First-principles data

[vdW-DF] rock-salt AgCl (space group Fm-3m), +3% biaxial strain in the (110) plane: volume = 24.6 Å^3/atom; vs measured: unstrained AgCl (Fm-3m): volume 21.33 Å³/atom (diffraction)
[PBE] GeInZn (space group No. 216) (remark: doubtful: the cell is unstable against strain in DFT): stiffness matrix element C11 = 44.75 GPa, stiffness matrix element C12 = 47.38 GPa, stiffness matrix element C44 = -21.75 GPa
[PBEsol] SiO2 (silicon(IV) oxide) (space group No. 61): D_calc = 4.093 g/cm³, average nearest-neighbour interatomic distance = 1.762 Å, lattice parameter along the a axis = 4.695 Å, b lattice parameter = 8.305 Å, unit cell dimension c = 5.001 Å, average distance from the Si site to its 6 nearest neighbors = 1.782 Å; vs measured: SiO2 (hexagonal): density 2650 kg/m³ (298 K)
[rev-vdW-DF2] C3GeSn4 (space group No. 156), at p = 2 GPa: electronic density of states near the Fermi level (within about 0.2 eV) = 0.236 states/eV per atom
[PBEsol] SnPb3Se2Te2 (space group Pm) (remark: doubtful: the gap is so narrow that the bands may be crossed or inverted): calculated minimum direct band gap = 0.074 eV
[revTPSS] AgGaOTe (space group No. 160): electronic density of states near the Fermi level (within about 0.2 eV) = 0.307 states/eV per atom
[r2SCAN] ordered Sn0.25Si0.75O2 (space group No. 5), at p = 10 GPa: calculated minimum direct band gap = 3.850 eV
[rVV10] Mn2AsBr (space group P3m1), at 4 GPa: ΔV/V0 = -13.41 %